{"compound": "Ga3Al2SbN3As3", "space_group": "#157", "system": "(10-10)-oriented surface, film 5.1 angstroms in thickness", "method": "HSEsol", "remark": "doubtful: the cells may differ in a second way, such as a distortion that only some of them made, so their differences needn't come from the stated change", "calculated E_gap [eV]": 0.8}
{"compound": "LiSrBi", "space_group": "#62", "system": "(100)-oriented surface, film 4.0 angstroms in thickness", "method": "HSEsol", "remark": "doubtful: the cells may differ in a second way, such as a distortion that only some of them made, so their differences needn't come from the stated change", "calculated E_gap [eV]": 1.3}
{"compound": "MgI2", "space_group": "#156", "method": "evGW0@r2SCAN", "calculated E_gap [eV]": 5.6}
{"compound": "Heusler ScAu2Al", "system": "(110)-oriented surface, film 11.5 angstroms in thickness", "method": "DFT-HSE06", "calculated E_gap [eV]": 0.0, "measured": "bulk ScAu2Al (Fm-3m): band gap = 0 eV (a metal, no gap)"}